Simulation summary

SCAN predicts that Ru2PtCuAl2 (space group P-4m2) has a total magnetic moment per atom of 0.3 Bohr magnetons per atom.

PBE+U predicts that Tl₂MnI₆O₁₈ (space group R3̄) has a total magnetic moment per atom of 0.1 Bohr magnetons per atom.

DFT-LDA gives MnVN₂Br₂ (space group P6̄m2) (-0.75% biaxial strain in the (0001) plane) a total magnetic moment per atom of 0.9 Bohr magnetons per atom.

DFT-LDA gives stannite Cu₂FeSnS₄ (+4.5% uniaxial strain along [110]) a total magnetic moment per atom of 0.4 Bohr magnetons per atom.

PBE+U gives AgCrSe₂ (space group R3m) (+1% biaxial strain in the (0001) plane) a total magnetic moment per atom of 0.8 Bohr magnetons per atom. Experimentally, unstrained AgCrSe2 (hexagonal delafossite-type, polar R3m) has a saturation moment per atom of 0.7 μB (single crystal, in a saturating field, pulsed-field magnetization).

GGA-PBE predicts that Ti3TaO8 (space group P2/m) (on the lattice of Ti3VO8) has a total magnetic moment per atom of 0.0 Bohr magnetons per atom.

WC predicts that Cr₂HfZrN₄ (space group P2/m) (on the lattice of Cr2HfTiN4) has a total magnetic moment per atom of 0.5 Bohr magnetons per atom.

LAK gives InMnBr3 (space group R3m) (remark: not the ground state) a total magnetic moment per atom of 1.0 Bohr magnetons per atom.

GGA-PBEsol gives Co₄Fe₄CO (space group Pmmm) a total magnetic moment per atom of 1.5 Bohr magnetons per atom.

r²SCAN predicts that MnZnO₃ (space group R32) (+3% biaxial strain in the (0001) plane, other dimensions held) has a total magnetic moment per atom of 0.0 Bohr magnetons per atom.

PBE+U predicts that Ag6MnO5 (space group Cmcm) has a total magnetic moment per atom of 0.0 Bohr magnetons per atom.

optB88-vdW predicts that Ru₂PtNi (space group P2/m) (on the lattice of Fe2PtNi) has a total magnetic moment per atom of 0.0 Bohr magnetons per atom.

GGA-PBE predicts that LaSb₂FeO₆ (space group R3) has a total magnetic moment per atom of 0.5 Bohr magnetons per atom.

GGA-PBEsol gives cubic SrVO₃ (space group Pm3̄m) (-1.2% biaxial strain in the (110) plane) a total magnetic moment per atom of 0.0 Bohr magnetons per atom.

PW91 gives NaFeF3 (space group Cmcm) (spins alternating (110) planes) a total magnetic moment per atom of 0.0 Bohr magnetons per atom.

r²SCAN predicts that Pb₅ZrMn₄O₁₅ (space group Pmm2) has a total magnetic moment per atom of 0.5 Bohr magnetons per atom.